DFT results

HSE06 run on Au3Ag7 (C2/m) finished: computed bandgap energy = 0.00 eV
PBEsol run on Ba3Ti2S7 (I4/mmm), P substituting for S (site 3 of 3), 1 in 14 finished: electronic density of states near the Fermi level (within about 0.4 eV) = 0.267 states/eV per atom
PBEsol run on ScHfPt6 (P4/mmm), neutral H interstitial, 32-atom cell finished: electronic density of states near the Fermi level (within about 0.4 eV) = 0.384 states/eV per atom
vdW-DF2 run on YbOBr (P4/nmm) finished: mean atomic volume = 21.5 A^3/atom; vs lab value: volume = 19.84 Å³/atom (diffraction)
r2SCAN run on AlZnLa (Pnma, no. 62), O_i^{0}, 24 atoms per supercell, pure elements as reference finished: E_form = -4.41 eV
HSE06 run on Fe2PtNi (I4/mmm), Zn substituting for Fe, 1 in 16 (remark: doubtful) finished: net magnetic moment of the simulation cell (spin only) = 55.86 μ_B
PET-MAD-S 1.6+D3(BJ) (machine-learned potential) run on K2PbZrSe4 (P2/m), Rb substituting for K (site 1 of 2), 1 in 8 finished: substitution energy E_sub = -0.02 eV
PBEsol run on MnScSi, thin (100)-oriented layer, ≈8-Å-thick layer, indices in the ordered crystal's lattice basis finished: work function φ = 3.94 eV
r2SCAN run on SrZnGa (P63/mmc) finished: formation enthalpy = -0.41 eV per atom
HSE06 run on SnPbK2As2 (P3m1, no. 156), Vac_K^{0} (3-fold site), supercell size: 24 atoms (remark: doubtful: the moment doesn't fit the electron count, so bands are partly filled on this k-mesh) finished: computed widest DOS gap near the Fermi level E_F = 0.456 eV, computed energy gap between occupied and unoccupied states = 0.000 eV, net magnetic moment of the simulation cell (spin only) = 0.500 μ_B, largest atomic spin magnetic moment = 0.038 μ_B
BLYP run on Pb2Ru (I4/mcm, no. 140) finished: mean atomic volume = 24.7 A^3/atom
HSE06 run on SnAg4La (F-43m, no. 216), Pb_Sn, x_Pb = 25% finished: electronic density of states near the Fermi level (within about 0.4 eV) = 0.385 states/eV per atom
optB88-vdW run on AgPt2 (P-3m1, no. 164) finished: electronic density of states near the Fermi level (within about 0.2 eV) = 1.016 states/eV per atom, ⟨v_F⟩ = 4.494 10⁵ m/s
SevenNet-0 (machine-learned potential) run on CrTaN (P31m, no. 157), (10-10) surface plane, film thickness 17.5 Å finished: surface energy = 1.95 J/m²
LDA run on Mg2GeO4 (Fd-3m, no. 227), Ag_Mg, site fraction 1/16 finished: net magnetic moment of the simulation cell (spin only) = 0.999 μ_B, largest atomic spin magnetic moment = 0.406 μ_B
PBEsol run on SnGaMg6 (P4/mmm, no. 123), Ge_Sn, site fraction 1/8 finished: electronic density of states near the Fermi level (within about 0.4 eV) = 0.368 states/eV per atom